DFT results

## Y4ScAlN6 (space group C2/m)
PBEsol results
remark: doubtful: the gap is so narrow that the bands may be inverted
mean electron effective mass: 0.21 m_e

## GaAlB2P4 (space group Pm), -2.4% biaxial strain parallel to (100)
BLYP results
volume: 16.2 Å³/atom

## Ru2PtCu2Al3 (space group Cmm2)
HSE06 results
volume: 13.5 Å³/atom

## NaAgF6 (space group R-3), -1% uniaxial strain along [1-100]
SevenNet-l3i5 (machine-learned potential) results
volume: 14.7 Å³/atom

## Ca2H2BrI (space group P4mm)
PBEsol+D3(BJ) results
remark: doubtful: it relaxed to a cell whose proportions differ from the given one's by over 8%
lowest optical phonon at the zone centre (negative if imaginary): 90.84 cm⁻¹

## Ba2As (space group I4/mmm)
PBEsol results
volume: 35.7 Å³/atom
experiment: volume 38.07 Å³/atom (diffraction)

## NbMoW2 (space group P4/mmm)
HSE06 results
density of states within about 0.4 eV of the Fermi level: 0.320 states/eV per atom
highest zone-centre vibration of the computed cell: 278.3 cm⁻¹
energy of mixing from NbW3 and NbMo3 in the P4/mmm structure: 17.81 meV/atom

## YIr2GeP (space group I4mm)
PBEsol results
elastic constant C33: 297.7 GPa
elastic constant C44: 72.13 GPa
Drude plasma energy (mean over directions): 4.332 eV
Drude plasma energy (in the basal plane): 3.670 eV
Drude plasma energy (along c): 5.419 eV
resistivity times mean free path, ρλ (mean over directions): 16.20 10⁻¹⁶ Ω m²

## WCoIrRh (space group I-4m2)
PET-OMat-S (machine-learned potential) results
lowest optical phonon at the zone centre (negative if imaginary): 129.8 cm⁻¹

## Zn4InGaO7 (space group P63/mmc), +2.4% biaxial strain parallel to (0001)
r2SCAN+D3(BJ) results
mean electronic relative permittivity: 4.212
long-wavelength refractive index (mean over directions): 2.052

## Cs2PdS2 (space group Immm)
PBEsol results
remark: doubtful
mean electron effective mass: 1.09 m_e

## Ag2MgSiO4 (space group C2/m)
PBEsol results
formation energy: -1.77 eV/atom

## Zr8ZnCdGa2 (space group P422)
OFR2 results
density of states within about 0.4 eV of the Fermi level: 1.130 states/eV per atom

## NiPtAg2O4 (space group P2/m), ε = +3% along [010], all other strain components zero
BEEF-vdW results
lowest optical phonon at the zone centre (negative if imaginary): 20.47 cm⁻¹

## Hg3ZnS3Te (space group Pm), with the lattice vectors of Cd3ZnS3Te
r²SCAN results
mean distance to the nearest neighbour: 2.473 Å
mean distance from the Hg site to its 4 nearest neighbours: 2.607 Å

## Sr4SbPBr2 (space group I-4m2), at 1 GPa
optB88-vdW results
volume: 33.2 Å³/atom

## LuNbSi (space group P4/nmm)
HSE06 results
lowest optical phonon at the zone centre (negative if imaginary): 93.48 cm⁻¹

## SrNiTeO6 (space group P312), +2.4% biaxial strain parallel to (0001)
DD-RSH-CAM+SOC results
computed band gap: 4.43 eV

## SrClBr (space group R-3m), with the lattice vectors of BaClBr
r²SCAN results
lowest optical phonon at the zone centre (negative if imaginary): 47.51 cm⁻¹

## Mg3HgS4 (space group P-43m), at 1 GPa
PBEsol+D3(BJ) results
volume: 22.6 Å³/atom

## P2SSe2 (space group R-3m)
LDA results
lowest optical phonon at the zone centre (negative if imaginary): 87.27 cm⁻¹

## W4Se5STe2 (space group Cm)
HSE06 results
computed band gap: 1.15 eV

## MgSO4 (space group I-4)
r²SCAN results
lowest optical phonon at the zone centre (negative if imaginary): 89.14 cm⁻¹

## Cs2RbRhF6 (space group R-3), [11-20]–[0001] shear strain: +2.25%
r²SCAN results
long-wavelength refractive index (mean over directions): 1.552